Simulation summary

monoclinic AlNbO4 [C2/m] | PBEsol | theoretical smallest direct gap: 3.843 eV
A15 Ta3Sn, -3.6% (001) biaxial strain | optB88-vdW | volume: 18 Å³ per atom; vs experiment: unstrained Ta3Sn (Pm-3n): volume 18.36 Å³/atom (diffraction)